First-principles data

When CuPt-ordered Ga2PAs in R3m (+1.5% biaxial strain in the (0001) plane) is calculated with PET-MAD-S 1.6 (machine-learned potential) (remark: without LO-TO splitting), the highest zone-center phonon is 340 cm-1.
We ran PW91 on NaHZnSiO4 in #19 (+2.25% biaxial strain parallel to (100)) and found that its computed smallest direct gap is 3.566 eV.
We ran DFT (PBEsol) on BaVO2S in #25 (ε = +2.25% along [010], all other strain components zero) and found that its mean distance to the nearest neighbour is 2.139 Å, its shortest distance from S to its first shell of neighbours is 2.379 Å and its longest distance from S to its first shell of neighbours is 2.379 Å.
When FePtNi6 in #123 (+3% uniaxial deformation along [110]) is calculated with r2SCAN meta-GGA, the density of states within about 0.2 eV of the Fermi level is 0.988 states/eV per atom, the spin polarisation near the Fermi level is -67.80 % and the largest spin moment on one atom is 3.173 μB.
When zinc-blende InAs in F-43m (-4.5% biaxial strain in the (001) plane) is calculated with GFN1-xTB (tight binding), the energy relative to the unstrained cell is 16.95 meV/atom and the mean in-plane stress, positive in tension is -2.249 GPa.
When alpha-lithium aluminate (+1% biaxial strain parallel to (0001)) is calculated with DFT (PBE), the lattice constant a is 2.853 Å, the lattice constant c is 14.30 Å, the density is 3.256 g/cm³, the mean distance to the nearest neighbour is 1.989 Å, the shortest distance from Al to its first shell of neighbours is 1.939 Å and the longest distance from Al to its first shell of neighbours is 1.939 Å. In experiments on unstrained LiAlO2 (α, R-3m), a = 2.799, c = 14.18 Å and the density is 3.401 g/cm³.
We ran WC on KNi2PBr in I4mm (at 1 GPa) and found that its volume is 18.7 Å³/atom.
When ordered GeS0.5Se0.25Te0.25 in #6 (+2% biaxial strain parallel to (001)) is calculated with rSCAN, the computed smallest direct gap is 0.949 eV.
When FeNiO2 in #12 is calculated with revPBE (remark: doubtful), the density of states within about 0.4 eV of the Fermi level is 0.779 states/eV per atom.
When ordered In0.5Al0.25Ga0.25As in #6 (+2.25% biaxial strain parallel to (010)) is calculated with PET-OMat-S (machine-learned potential), the volume is 27.3 Å³/atom.
When defect chalcopyrite cadmium gallium selenide (+0.75% biaxial strain parallel to (110)) is calculated with DFT (PBE), the volume is 27.3 Å³/atom. As measured, unstrained CdGa2Se4 (I-4) has a volume of 25.28 Å³/atom (diffraction).
When CaAl2HfO6 in Imm2 (+1.2% uniaxial strain along [100]) is calculated with DFT (PBEsol), the volume is 10.0 Å³/atom.
We ran HSE06@PBE on BaSnS2 in #14 (-1% uniaxial deformation along [010]) and found that its computed band gap is 2.35 eV. Experimentally, unstrained BaSnS2 (monoclinic, P21/c) has a band gap of 2.4 eV.
When MoTiCN in P4/mmm is calculated with LAK (remark: doubtful: it includes the strain energy of another functional's geometry), the formation energy is -0.62 eV/atom.
When A15 V3Si in Pm-3n (-0.5% biaxial strain in the (111) plane) is calculated with revTPSS, the computed band gap is 0.00 eV. In experiments on unstrained V3Si (Pm-3n), the band gap is 0 eV (a metal, no gap).
When lead hafnate (PbHfO3) in #99 (-0.8% uniaxial deformation along [001]) is calculated with DFT (PBEsol), the energy relative to the unstrained cell is 0.510 meV/atom and the uniaxial stress, positive in tension is -1.504 GPa.